| Compound | Space group | System | Theory | Remark | Result | measured |
|---|---|---|---|---|---|---|
| ScIn3O6 | R32, no. 155 | R32 site ordering, fraction of unlike pairs = 50% | SevenNet-l3i5+D3(BJ) (machine-learned potential) | - | atomic volume 13 Å³/atom | - |
| low cristobalite (SiO2) | - | +1.5% (001) biaxial strain, out-of-plane dimension fixed | PBE | - | theoretical lowest direct bandgap 6.043 eV | unstrained SiO2 (P42/mnm): optical gap = 8.75 eV (single crystal, 290 K, optical absorption threshold) |
| zinc blende SnC | - | - | PBE | - | ρ_calc 6.594 g/cm3; mean nearest-neighbor separation 2.203 angstrom; unit-cell edge length a 5.087 angstrom; mean distance d_avg of the 4 nearest atoms from the Sn site 2.203 angstrom | - |
| WTe2 | - | nanosheet, in-plane εxx = εyy = +2% | PBE | - | strain energy 9.929 meV/atom; mean in-plane 2D stress (positive = tensile) 2.040 N/m | - |
| Lu4C2TeSe | R3m | - | r2SCAN+D3(BJ) | - | ΔEf -0.7 eV/atom | - |
| NiNbMo2 | Fm-3m, no. 225 | - | r2SCAN | - | DOS at EF 1.594 states/eV per atom; Voigt–Reuss–Hill shear modulus 46.14 GPa; Hill-averaged Young's modulus 129.4 GPa; elastic stiffness c11 246.0 GPa; elastic stiffness c12 208.2 GPa; elastic stiffness c44 82.55 GPa | - |
| GeSi3C3Sn | Pm, no. 6 | - | MS2 | doubtful: it includes the strain energy of another functional's geometry | ΔEf 0.5 eV/atom | - |
| FePd3 | Pm-3m, no. 221 | with the lattice vectors of FeNi3 | r2SCAN | - | DOS at EF 0.540 states/eV per atom; average Fermi velocity 4.057 10⁵ m/s; spin polarisation near the Fermi level -48.09 %; maximum local spin moment 3.162 μB | unstrained FePd3 (Cu3Au type, Pm-3m): ordered moment = 2.73 μB (for Fe, 300 K, neutron diffraction and magnetization) |